Computed values

With PET-MAD-S 1.6 (machine-learned potential), we obtain for NV in P6_3mc, hexagonal a frequency of the lowest Γ-point optical mode (negative values denote imaginary frequencies) of 146.6 cm-1.
With GGA-PBEsol, we obtain for CoFe6Pd5 in P4/mmm, tetragonal a spin polarization near EF of -60.70 % and a highest spin magnetic moment among all atomic sites of 2.923 μB.
With GGA-PBE, we obtain for ordered Nb0.5Ta0.5CrN in P4mm, tetragonal (remark: doubtful) a V/N of 11.2 Å^3/atom.
With GGA-PBE, we obtain for CdF2 in P4_2/mnm, tetragonal (-1.2% (001) biaxial strain) an E(ε) − E(0) of 1.328 meV per atom and an average in-plane normal stress (+ tensile, − compressive) of -1.091 GPa.
With GGA-PBEsol, we obtain for Cd3PbS3Se in P3m1 (remark: doubtful) an electron effective mass of 0.26 m_0.
With MACE-MPA-0 (machine-learned potential), we obtain for Sc3GaO6 in R-3 a V/N of 11.5 Å^3/atom.
With MACE-MPA-0 (machine-learned potential), we obtain for ZrTa2C2Si in P-3m1 an E_f of -0.58 eV per atom.
Calculations on AsCaIn in P6_3/mmc, hexagonal with GGA-PBE yield a V/N of 26.4 Å^3/atom.
With MACE-MPA-0 (machine-learned potential), we obtain for Si8Ta3Ti in C222, orthorhombic (uniaxial strain ∥ [010]: +2.4%, transverse dimensions constant) an E(ε) − E(0) of 10.42 meV per atom and a σ_uniaxial (tensile > 0) of 9.255 GPa.
With GGA-PBEsol, we obtain for sinoite (N2OSi2) (-3% (010) biaxial strain) a distance from Si to its farthest first-shell neighbor of 1.724 Å and an out-of-plane strain normal to (010) of 1.232 %.
Calculations on B1 HfN with SevenNet-0 (machine-learned potential) yield a V/N of 11.7 Å^3/atom. In experiments on it, the volume is 11.53 Å³/atom (diffraction).
Calculations on α-cristobalite O2Si in P4_12_12, tetragonal with r²SCAN0 yield a calculated electronic band gap of 8.42 eV. As measured, O2Si (phase not stated) has a band gap of 9.0 eV (indirect).
Calculations on InPt in Pm-3m, cubic (using the InRh cell parameters) with PET-OMat-S (machine-learned potential) (remark: without LO-TO splitting) yield a maximum zone-center phonon frequency (no LO-TO splitting) of 148 cm-1.
With r²SCAN, we obtain for LaLuO3 in P3m1, trigonal an electron effective mass of 1.13 m_0.
With PET-OMat-S (machine-learned potential), we obtain for As2K2PbZn in P-6m2, hexagonal (remark: without LO-TO splitting) a maximum zone-center phonon frequency (no LO-TO splitting) of 192 cm-1.
Calculations on cubic CTi (uniaxially strained by +1% along [001]) with MACE-MPA-0 (machine-learned potential) yield a frequency of the lowest Γ-point optical mode (negative values denote imaginary frequencies) of 436.2 cm-1.